DFT results

| Crystal | Symmetry | Case | measured | Functional | Remark | Result |
|---|---|---|---|---|---|---|
| GaSb | P4/mmm | - | - | PET-MAD-S 1.6 (machine-learned potential) | doubtful: it relaxed to a cell whose proportions differ from the given one's by over 8% | elastic modulus C11 75.28 GPa; elastic modulus C12 55.88 GPa; elastic modulus C13 43.89 GPa; elastic modulus C33 51.45 GPa; elastic modulus C44 7.25 GPa |
| TaNbSe5 | Pm | - | - | PET-OMAD-S (machine-learned potential) | without LO-TO splitting | highest optical phonon frequency at Γ 306 cm⁻¹ |
| Zr2CSn MAX phase | P6_3/mmc, No. 194 | - | - | RPBE | - | calculated E_g 0.00 eV |
| antimony selenide | Pnma, No. 62 | biaxially strained by +1.5% in the (100) plane | unstrained Sb2Se3 (Pnma): volume 27.09 Å³/atom (diffraction) | PET-MAD-S 1.6+D3(BJ) (machine-learned potential) | - | cell volume per atom 28.3 A^3/atom |
| In3PAs2 | Pmm2, No. 25 | biaxially strained by -2% in the (001) plane | - | GFN1-xTB (tight binding) | - | cell volume per atom 27.1 A^3/atom |
| Pb2ZrTiO6 | P4mm | -2% biaxial strain in the (001) plane | - | PBE | - | strain energy per atom 3.162 meV per atom; average in-plane stress (tensile positive) -1.663 GPa |
| SnGeBi2Te5 | R3m, No. 160 | biaxially strained by -0.5% in the (0001) plane | - | LDA | - | cell volume per atom 31.3 A^3/atom |
| cubic Laves phase V2Hf | - | - | volume 16.54 Å³/atom (diffraction) | PBEsol | - | cell volume per atom 15.8 A^3/atom |
| CuNiCo2 | R3m, No. 160 | biaxially strained by +1.6% in the (10-10) plane | - | MACE-MPA-0 (machine-learned potential) | - | strain energy per atom 5.569 meV per atom; average in-plane stress (tensile positive) 4.834 GPa |
| NiPtFe2 | Cmmm, No. 65 | - | - | PBEsol | doubtful: it includes the strain energy of another functional's geometry | formation energy per atom -0.11 eV/atom |
| BiTa3N4O4 | Cm, No. 8 | - | - | r2SCAN | doubtful | directional harmonic mean hole mass ⟨1/m_h*⟩⁻¹ 1.368 mₑ |
| GeSi2O6 | C222, No. 21 | biaxially strained by +1.5% in the (001) plane | - | HSE06@PBE | - | calculated minimum vertical band gap 6.609 eV |